kesterite Cu$_{2}$HgSe$_{4}$Sn, -2% biaxial strain in the (001) plane by DFT (PBE) → volume per atom 25 Å3/atom [experimental value: unstrained Cu2HgSe4Sn (I-42m): volume 24.25 Å³/atom (diffraction)]
Sn2FeH6 [Fm-3m] by MACE-MPA-0 (machine-learned potential) → volume per atom 11 Å3/atom
SiSn [P3m1, no. 156] by DFT (PBEsol) → volume per atom 27 Å3/atom
NbMoN2 [P-3m1] by PET-OMAD-S (machine-learned potential) → volume per atom 10 Å3/atom
Ti3C2Ge [P63/mmc] by DFT (r2SCAN) → volume per atom 12 Å3/atom
Sn5Si9 [R3m] by DFT (PBE) → volume per atom 26 Å3/atom
rock salt hafnium(IV) carbide [Fm$\bar{3}$m, no. 225] by TPSS → volume per atom 12 Å3/atom
Nb$_{3}$O$_{8}$Ta [C222, no. 21], -1% biaxial strain in the (100) plane by PET-OMat-S (machine-learned potential) → volume per atom 12 Å3/atom
vanadium(III) nitride [P6$_{3}$/mmc, no. 194] by DFT (PBE) → volume per atom 9 Å3/atom [experimental value: VN (Fm-3m): volume 8.79 Å³/atom (diffraction)]
Fe$_{2}$GeO$_{4}$ [I$\bar{4}$2m, no. 121] by AM05 (remark: not the ground state; doubtful: it relaxed to a cell whose proportions differ from the given one's by over 8%) → volume per atom 12 Å3/atom [experimental value: Fe2GeO4 (Fd-3m): volume 10.63 Å³/atom (diffraction)]
Cd5HgZn2Se8 [P3m1], +2% uniaxial strain along [0001] by DFT (PBE) → volume per atom 29 Å3/atom
In2GaAlSe6 [P-6m2] by MACE-MPA-0 (machine-learned potential) → volume per atom 25 Å3/atom
Co$_{5}$NiTi$_{4}$ [P4/mmm, no. 123], -0.5% biaxial strain in the (110) plane by DFT (PBEsol) → volume per atom 12 Å3/atom
zirconium(IV) silicate [Cmc2$_{1}$, no. 36] by rigid-ion Morse (force field) → volume per atom 24 Å3/atom [experimental value: ZrSiO4 (I41/amd): volume 10.94 Å³/atom (diffraction)]
cubic fluorite tin(IV) oxide by DFT (PBE) → volume per atom 11 Å3/atom [experimental value: SnO2 (P42/mnm): volume 11.92 Å³/atom (diffraction)]
AlF3 [Pm-3m], -2% biaxial strain in the (001) plane by DFT (PBEsol) → volume per atom 11 Å3/atom [experimental value: unstrained AlF3 (R-3c): volume 10.90 Å³/atom (diffraction)]